DFT results

Within HSE, tetragonal TlKPb₂I₆ (space group P4/mmm) (same cell size and shape as CsKPb₂I₆) is found to have a computed band gap of 1.97 eV.
monoclinic HfZrSe₄ (space group P2₁/m) was studied in r²SCAN, where its shortest distance from Se to its first shell of neighbours equals 2.664 Å and its longest distance from Se to its first shell of neighbours equals 3.043 Å.
YZn3C2 (space group P6/mmm) was studied in WC, where its formation energy equals 0.53 eV per atom.
Measurements on unstrained AsI3 (R-3) find a volume of 40.19 Å³/atom (diffraction). rhombohedral AsI₃ (arsenous iodide) (space group R3̄) (under uniaxial strain of +2% in the [11̄00] direction) was studied in rev-vdW-DF2, where its volume equals 37.2 Å³ per atom.
Co2PCl (space group R3m) was studied in rev-vdW-DF2, where its density of states within about 0.2 eV of the Fermi level equals 0.488 states/eV per atom, its mean Fermi velocity equals 2.410 10⁵ m/s, its spin polarisation near the Fermi level equals -13.09 % and its largest spin moment on one atom equals 1.561 μB.
Within revTPSS, cubic SiSn (space group Fm3̄m) (remark: doubtful) is found to have a mean Fermi velocity of 12.90 10⁵ m/s.
Within PW91, half-Heusler MgCuBi (space group F4̄3m) is found to have a density of states within about 0.2 eV of the Fermi level of 0.191 states/eV per atom and a mean Fermi velocity of 7.684 10⁵ m/s.
Within GGA-PBEsol, cubic BaSrTi₂O₆ (BST 50/50) (space group Fm3̄m) (remark: doubtful: the cells may differ in a second way, such as a distortion that only some of them made, so their differences needn't come from the stated change) is found to have a density of 5.693 g/cm³ and a mean distance to the nearest neighbour of 2.129 Å.
monoclinic Co₂Pt₂GeSi₃ (space group Pm) was studied in GGA-PBEsol, where its density of states within about 0.2 eV of the Fermi level equals 0.240 states/eV per atom.
Mg3SSe2 (space group Imm2) was studied in GGA-PBEsol, where its density equals 2.925 g/cm³, its mean distance to the nearest neighbour equals 2.490 Å, its lattice constant a equals 4.130 Å, its lattice constant b equals 12.39 Å, its lattice constant c equals 5.832 Å and its mean distance from the Mg site to its 4 nearest neighbours equals 2.529 Å.
orthorhombic MnFe₂Co₂Ni₇ (space group Amm2) was studied in GGA-PBEsol, where its formation energy equals -0.06 eV per atom.
tetragonal La₂RuAlO₆ (space group P4/mmm) (at 3 gigapascals) was studied in PET-OMAD-S (machine-learned potential), where its volume equals 11.4 Å³ per atom.
Within GGA-PBEsol, tetragonal KNb₄O₅F (space group P4/mmm) is found to have a formation energy of -2.44 eV per atom.
Within EAM (force field), trigonal Co₆Ag (space group P3̄m1) is found to have a bulk modulus of 163 GPa.
Within HSE, orthorhombic Pb₂SnTiO₆ (space group Pmm2) is found to have a computed smallest direct gap of 3.096 eV.
tetragonal Tb₂FeGa₈ (space group P4/mmm) was studied in GGA-PBE, where its lattice constant a equals 4.250 Å and its lattice constant c equals 11.22 Å.